At the GFN1-xTB (tight binding) level, ordered WS<sub>1.5</sub>Se<sub>0.5</sub> (P-6m2) (15% unlike-species pairs, P-6m2 ordering) (remark: doubtful: it relaxed to a cell whose proportions differ from the given one's by over 8%) shows a computed direct gap E<sub>g</sub>,dir of 1.414 eV. At the hybrid DFT (HSE06) level, Mg3SSeTe (P3m1) shows a computed direct gap E<sub>g</sub>,dir of 2.257 eV. According to HSE06@PBE, ordered Cs<sub>0.25</sub>Rb<sub>0.75</sub>H (Pm-3m) (+1.5% strain applied along the [110] axis) has a computed direct gap E<sub>g</sub>,dir of 3.358 eV. At the WC level, ordered CaZr<sub>0.5</sub>Ti<sub>0.5</sub>O<sub>3</sub> (I4/m) (with the lattice vectors of Sr<sub>2</sub>ZrTiO<sub>6</sub>) shows a computed direct gap E<sub>g</sub>,dir of 2.627 eV. According to B3LYP, Pb2TiSnO6 (P4mm) has a computed direct gap E<sub>g</sub>,dir of 3.672 eV. At the DFT (r2SCAN) level, Pb<sub>2</sub>SbNbO<sub>6</sub> (Amm2) shows a computed direct gap E<sub>g</sub>,dir of 0.996 eV. At the GW (G₀W₀@PBE) level, cubic SrTiO3 (Pm-3m) shows a computed direct gap E<sub>g</sub>,dir of 3.673 eV. Measurements on it find a smallest direct gap of 3.77 eV (cubic perovskite, single crystal, 300 K, spectroscopic ellipsometry). According to DFT (r2SCAN), Ga<sub>5</sub>AlN<sub>6</sub> (R3) has a computed direct gap E<sub>g</sub>,dir of 2.748 eV. At the DFT (LDA) level, SrGa<sub>2</sub>HfO<sub>6</sub> (R32) shows a computed direct gap E<sub>g</sub>,dir of 3.334 eV. According to HSE06@PBE, a sheet of W3MoS8 (+1% uniaxial strain in its plane, at right angles to a shortest lattice vector) has a computed direct gap E<sub>g</sub>,dir of 2.342 eV. According to PBE0, SnHfO<sub>4</sub> (Cmmm) has a computed direct gap E<sub>g</sub>,dir of 4.621 eV. At the DFT (PBE) level, Ca2LaTaO6 (Pmm2) (on the lattice of Pb2LaTaO6) shows a computed direct gap E<sub>g</sub>,dir of 2.554 eV. At the HSE06@PBE level, a sheet of ZrSnS4 shows a computed direct gap E<sub>g</sub>,dir of 1.770 eV. At the hybrid DFT (HSE06) level, wurtzite aluminum nitride (P6<sub>3</sub>mc) (-0.8% strain applied along the [0001] axis) shows a computed direct gap E<sub>g</sub>,dir of 5.353 eV. Experimentally, unstrained AlN (hexagonal, P63mc) has a band gap of 6.28 eV (0 K). According to DFT (r2SCAN), Sr<sub>2</sub>OBr<sub>2</sub> (Cmmm) (with the lattice vectors of Sr<sub>2</sub>OCl<sub>2</sub>) has a computed direct gap E<sub>g</sub>,dir of 3.824 eV. According to rev-vdW-DF2, AlB<sub>2</sub>As<sub>3</sub> (Cmcm) has a computed direct gap E<sub>g</sub>,dir of 0.603 eV. According to DFT (r2SCAN), NaYC2O6 (C2) (+1.6% uniaxial strain along [100], other dimensions held) has a computed direct gap E<sub>g</sub>,dir of 5.269 eV. According to DFT (PBE), LaScSi<sub>2</sub>O<sub>7</sub> (C2) (-3% (001) biaxial strain) has a computed direct gap E<sub>g</sub>,dir of 4.932 eV. According to HSEsol, zinc-blende ZnS (F-43m) has a computed direct gap E<sub>g</sub>,dir of 3.232 eV. Measurements on it find a band gap of 3.67 eV (cubic, 298 K). According to DFT (LDA), WMoS4 (R3m) (-1.2% biaxial strain in the (0001) plane) has a computed direct gap E<sub>g</sub>,dir of 1.752 eV. In the lab, unstrained WMoS4 (alloy, P63/mmc) shows a smallest direct gap of 1.92 eV (80 K, reflectance). According to HSE06@PBE, K2SnGeBr6 (Pm) (on the lattice of K2SnGeCl6) has a computed direct gap E<sub>g</sub>,dir of 3.248 eV. At the PBE0 level, ordered W<sub>0.5</sub>Mo<sub>0.5</sub>SeTe (P3m1) (+2.25% (0001) biaxial strain) shows a computed direct gap E<sub>g</sub>,dir of 2.174 eV. At the HSE03 level, baddeleyite titanium dioxide (ε<sub>biax</sub> = -1.5% in the (010) plane, all other strains zero) shows a computed direct gap E<sub>g</sub>,dir of 3.441 eV. As measured, unstrained TiO2 (anatase, I41/amd) has a smallest direct gap of 3.5 eV. At the HSE06@PBE level, ordered InSe<sub>0.25</sub>S<sub>0.75</sub> (P1) (+0.75% (001) biaxial strain) shows a computed direct gap E<sub>g</sub>,dir of 2.173 eV. At the PBE0@PBE level, gamma-Li3AsO4 (Pnma) (-1.5% biaxial strain in the (001) plane) shows a computed direct gap E<sub>g</sub>,dir of 6.877 eV. According to revPBE, Mg2ZrTiO6 (I4/m) has a computed direct gap E<sub>g</sub>,dir of 2.826 eV. At the HSEsol level, a sheet of InGaTe2 shows a computed direct gap E<sub>g</sub>,dir of 2.112 eV. At the PBE0@PBE level, W4Se5Te3 (P3m1) shows a computed direct gap E<sub>g</sub>,dir of 2.024 eV. At the GW (G₀W₀@PBEsol) level, ordered W<sub>0.5</sub>Mo<sub>0.5</sub>SSe (P3m1) (-1% strain applied along the [11-20] axis) shows a computed direct gap E<sub>g</sub>,dir of 1.975 eV. Experimentally, W0.5Mo0.5SSe (alloy, P63/mmc) has an optical gap of 1.74 eV (nanostructure, UV-Vis absorbance). According to HSE06@PBE, ordered Ge<sub>1.5</sub>Si<sub>1.5</sub>N<sub>4</sub> (Imm2) has a computed direct gap E<sub>g</sub>,dir of 3.265 eV. At the HSE06@PBE level, β-platinum dioxide shows a computed direct gap E<sub>g</sub>,dir of 1.908 eV. At the hybrid DFT (HSE06) level, cubic boron phosphide (+1.5% (001) biaxial strain) shows a computed direct gap E<sub>g</sub>,dir of 4.073 eV. In the lab, BP (F-43m) shows a smallest direct gap of 4.25 eV (film, photo- and electroreflectance).